Computed values

Calculations on CaPb3Te4 (Pm-3m) with HSE06 hybrid DFT yield a computed Eg (direct) of 1.21 eV.

Calculations on V3W (R-3m) with DFT (PBEsol) yield an atomic volume of 13.7 Å³ per atom.

Calculations on the (310) surface of Y2InSi2 (P4/mbm) with r2SCAN meta-GGA yield a work function φ of 3.53 eV.

Calculations on YGaSe3 (R3m) with r2SCAN meta-GGA yield a r2SCAN high-frequency relative permittivity of 7.31.

With DFT (PBEsol), we obtain for the Li2In3Ge3 (105) surface (I-4m2) a surface energy per unit area of 0.65 J/m².

Calculations on K4Sr28Sn11Bi28 (P-4) with r2SCAN+rVV10 yield a calculated density of 5.92 g/cm3, a formation energy with respect to competing phases of 77 meV/atom and a crystal binding energy relative to isolated atoms of 3.14 eV atom⁻¹.

With HSE06+D3, we obtain for InSbS3 (R3m) (remark: with a line 70% as strong at 114 cm⁻¹) a HSE06 Raman shift of the most intense line of 310 cm⁻¹.

With r2SCAN+rVV10, we obtain for LiSr2Ge3 (Fddd) an atomic volume of 24.6 Å³ per atom.

With r2SCAN+rVV10, we obtain for the (221) surface of SbTe (Fm-3m) a surface energy per unit area of 0.20 J/m².

With Boltzmann equation in r2SCAN+rVV10, we obtain for KBeAlAsP (Imm2) (temperature: 300) a BTE-calculated mean phonon thermal conductivity κph at 300 K using the r²SCAN functional of 4.48 W/(m K), a κ_lat along the lowest-conductivity axis (T = 300 K, r2SCAN+rVV10) of 1.66 W/(m K), a κL,max/κL,min (r2SCAN+vdW, 300 K) of 3.8, a mode-averaged phonon linewidth normalized by frequency at 300 K in r2SCAN with van der Waals corrections of 2.4 % and an off-diagonal share of the lattice thermal conductivity at 300 K from r2SCAN Boltzmann transport of 2.76 %.

With r2SCAN meta-GGA, we obtain for InNb6N3 (P63/mmc) an atomic volume of 14.4 Å³ per atom.

With r2SCAN meta-GGA, we obtain for CsGe2I6 (Fm-3m) a plasma frequency anisotropy ωp,mid/ωp,max along the principal axes of 1, a solar absorptance αs (flat surface) of 67 %, a T_vis (daylight, 200 nm thick film) of 0.00 %, a Q_LSP (−ε′/ε″) at 555 nm of 0.00, a reflectance (555 nm) of 42 % and a ΔR between polarizations at 555 nm of 0 points.

With r2SCAN+rVV10, we obtain for Hf5O2S8 (C2/m) a computed Eg of 1.59 eV.

With r2SCAN meta-GGA, we obtain for BaReOsB2 (I-4m2) a net spin moment of 0.00 μ_B/atom.

With r2SCAN+U, we obtain for YCrGeO5 (Pbam) an atomic volume of 11.0 Å³ per atom.

In the lab, GeSe2 (phase not stated) shows a refractive index of 2.65 (at 589 nm, least principal value). With r2SCAN with independent particles and HSE06's gap, at long wavelengths, we obtain for GeSe2 (P42/nmc) an IPA birefringence Δn(0) in the static limit of 0.066 and a n(0) (IPA) of 2.75.

Calculations on Be2Ge3O8 (P21/c) with r2SCAN meta-GGA yield a G-modulus of 129 GPa and a tensile modulus of 320 GPa.

With r2SCAN+rVV10, from the Fermi surface, we obtain for In2SnBi2 (C2/m) a mean intraband plasma frequency of 7.96 eV.

Calculations on Ge(BO3)Cl (P213) with HSE06 hybrid DFT yield a net spin moment of 0.00 μ_B/atom.

Calculations on BiCuTeSe (R3m) (temperature: 300) with Boltzmann equation in r2SCAN yield a BTE-calculated mean phonon thermal conductivity κph at 300 K using the r²SCAN functional of 1.23 W/(m K), a smallest eigenvalue of the κL tensor at 300 K (r2SCAN-BTE) of 1.04 W/(m K), a κph anisotropy ratio (max/min, 300 K, r2SCAN-BTE) of 1.28, a mean ratio of phonon line width to phonon frequency at 300 K (DFT-BTE, r2SCAN) of 6.00 % and an off-diagonal share of the lattice thermal conductivity at 300 K from r2SCAN Boltzmann transport of 8.00 %.

Measurements on Y2Ti2O7 (Fd-3m) find a volume of 11.70 Å³/atom (293 K, diffraction). With HSEsol, we obtain for pyrochlore Y2Ti2O7 an atomic volume of 11.3 Å³ per atom.

Calculations on Na2CaTa2Nb2O8 (P2/m) with r2SCAN meta-GGA yield an EPC constant λ at an n-type doping level of 0.05 electrons/atom (r2SCAN) of 1.00, an ω_log (r2SCAN, electron doping of 0.05 e/atom) of 20.5 meV, a superconducting critical temperature Tc at an electron doping of 0.05 per atom (anisotropic theory, r2SCAN) of 17.3 K and a r2SCAN superconducting Tc for n-type doping of 0.05 electrons/atom of 16.4 K.

Calculations on V2Ru4ZnSn (P4/mmm) with HSE06 hybrid DFT yield a computed Eg of 0.00 eV.

Measurements on TiSi2 (Fddd) find a shear modulus of 116.9 GPa (single crystal, Hill average of Nakamura's measured elastic constants) and a Young's modulus of 255.6 GPa (ceramic, 293 K, hot pressed, grain size 20-30 um). With r2SCAN meta-GGA, we obtain for C54 TiSi2 (Fddd) a G-modulus of 122 GPa and a tensile modulus of 288 GPa.

With G0W0 from r2SCAN, we obtain for HgBiSb (C2/m) a G0W0 quasiparticle lifetime of electrons 2 eV above the Fermi level of 8.8 fs, an inelastic mean free path (IMFP) of 2 eV electrons from G₀W₀ of 12.3 nm, an inelastic mean free path (IMFP) of 5 eV electrons from G₀W₀ of 2.5 nm, a G0W0 quasiparticle lifetime of holes 2 eV below the Fermi level of 9.4 fs and a G0W0 hole inelastic mean free path at 2 eV of 10.4 nm.

With r2SCAN meta-GGA, we obtain for ScTe3 (P21/m) a net spin moment of 0.00 μ_B/atom.

With r2SCAN+rVV10, we obtain for GaSi2Se (P-3m1) an atomic volume of 22.4 Å³ per atom.

Calculations on CsCaWReO8 (P2/c) with r2SCAN meta-GGA yield an atomic volume of 16.2 Å³ per atom.

Calculations on ThPt2CdBi2 (I-42d) with r2SCAN+rVV10 yield a net spin moment of 0.00 μ_B/atom.

In experiments on LaNbO4 (C2/c), the bulk modulus is 111 GPa. Calculations on LaNbO4 (P21/c) with r2SCAN meta-GGA yield a K0 of 129 GPa.

With HSE06 hybrid DFT, we obtain for Au3Ge2Si3P6 (I-43m) (temperature: 300) a lattice thermal conductivity (LTC) along the highest-LTC direction, HSE06-BTE, 300 K of 0.49 W/(m K), a directionally averaged lattice thermal conductivity κL of the isotopically pure crystal at 300 K from the HSE06 phonon BTE of 0.51 W/(m K), a relative contribution of four-phonon processes to the scattering of heat-carrying modes at 300 K, from the Boltzmann transport equation with HSE06 of 20.6 %, a phonon mean-free-path at a normalised accumulated thermal conductivity of 0.5 at 300 K (Peierls–Boltzmann equation, HSE06) of 1.5 nm, a lattice thermal conductivity κa at 300 K (Boltzmann transport, HSE06 hybrid functional) of 0.49 W/(m K) and a bb component of the lattice thermal conductivity tensor at 300 K (BTE with HSE06 force constants) of 0.49 W/(m K).

Calculations on SrNb2Si4O14 (Pc) with r2SCAN meta-GGA yield an atomic volume of 14.3 Å³ per atom.